Simulation summary

DFT (PBEsol) gives MnP-type ZrTe [Pnma] a density of states within about 0.2 eV of the Fermi energy of 0.431 states/eV per atom.

DFT (PBE) gives the (010) surface of Sn2Ge2SeTe3 [Cm] (8.6 Å film) a surface formation energy of 0.2 J/m2.

DFT (PBE) gives ZrB12 [Fm-3m] (remark: doubtful: it includes the strain energy of another functional's geometry) a formation energy of -0.2 eV/atom.

r2SCAN meta-GGA gives W6Mo [C2/m] a calculated band gap of 0.0 eV.

r2SCAN meta-GGA predicts that a neutral oxygen vacancy (V(O)) (site 3 of 8) in SnGeSi6O16 [C2] (24-atom simulation cell) has a mean outward NN displacement Δr around the defect of -0.275 angstrom and a largest displacement magnitude among host-lattice atoms of 0.919 angstrom.

TPSS gives CuBiOTe [P4/nmm] a density of states within about 0.4 eV of the Fermi energy of 0.113 states/eV per atom.

LDA (VWN) gives PdAl2(111) [Fm-3m] (17.2 Å thick) (remark: doubtful: it includes the strain energy of another functional's geometry) a surface formation energy of 1.2 J/m2.

DFT (PBEsol) predicts that Al4P3As [R3m] has a lowest zone-center optical phonon frequency (negative if imaginary) of 67.17 1/cm, an average high-frequency dielectric constant of 8.605, an orientationally averaged refractive index in the long-wavelength limit of 2.933 and a Δn (ne − no) of -0.002.

DFT (PBE) predicts that the (001) surface of Ta2NbSi6 [C222] (19.8 Å film) has a work function φ of 4.2 eV.

Experiment gives NiCuSb2 (P-3m1) a = 4.051, c = 5.138 Å (diffraction). r2SCAN meta-GGA predicts that NiCuSb2 [P-3m1] has a unit-cell parameter a of 4.063 angstrom and a cell length c of 5.108 angstrom.

DFT-LDA predicts that NiPd(11-20) [R-3m] (3.9 Å thick) has an average nearest-neighbor distance ⟨dNN⟩ of 2.440 angstrom, a z_max − z_min of the slab's atomic positions of 2.643 angstrom and a minimum interatomic distance of 2.251 angstrom.

PW91 predicts that WMoGeSi3(010) [Amm2] (6.9 Å thick) has a density of states within about 0.2 eV of the Fermi energy of 0.670 states/eV per atom.

r2SCAN meta-GGA predicts that rocksalt SiC(001) (12.2 Å thick) has a density of states within about 0.2 eV of the Fermi energy of 0.212 states/eV per atom.

MACE-MPA-0 (machine-learned potential) predicts that CoNiGeSi [Pmn2_1] has a formation energy of -0.4 eV/atom.

PET-OMat-S (machine-learned potential) gives LaTi2TaO8(100) [I-4m2] (10.6 Å thick) a surface formation energy of 0.2 J/m2.

optB88-vdW predicts that HfMoAs4(010) [Cm] (10.1 Å thick) (remark: doubtful: it includes the strain energy of another functional's geometry) has a surface formation energy of 1.6 J/m2.

PET-MAD-S 1.6 (machine-learned potential) predicts that Sn2Si4C5Ge [Pm] has an atomic volume of 14 A^3/atom.

r2SCAN meta-GGA predicts that a neutral Si vacancy in B20 NiSi [P213] (32-atom cell) has a density of states within about 0.4 eV of the Fermi energy of 0.297 states/eV per atom.

RPBE gives V3NbO10 [Amm2] (remark: doubtful) a harmonic mean of the directional hole effective masses of 1.999 mₑ.

HSE06+D3(BJ) gives In3PSb2(010) [Imm2] (20.1 Å thick) a CBM depth below vacuum of 4.0 eV.

In experiments on ZrO2 (phase not stated), the electron affinity is 2.4 eV. r2SCAN meta-GGA gives anatase-type ZrO2(110) [I4_1/amd] (8.5 Å thick) a CBM depth below vacuum of 2.5 eV.

PBE+rVV10L gives In2AlGaS2Se2 [Pm] an electron effective mass m* of 0.15 mₑ.

DFT (PBEsol) gives In3Ga3P3SbAs2 [Cm] a mean As–neighbor distance (4 nearest neighbors) of 2.557 angstrom and a mean Sb–neighbor distance (4 nearest neighbors) of 2.691 angstrom.

DFT (PBEsol) predicts that K2AuAs [Cmcm] has an electron effective mass m* of 0.27 mₑ.